When SnO2 (P42/mnm) is measured, the highest zone-centre phonon is 773 cm⁻¹ (rutile (cassiterite), Raman). GGA-PBEsol gives tetragonal rutile stannic oxide (remark: without LO-TO splitting) a top optical phonon of 734 cm⁻¹.

r2SCAN+D3(BJ) gives β-bismuth(I) iodide in C2/m (+1% uniaxial strain along [100]) a longest distance from I to its first shell of neighbours of 3.125 Å.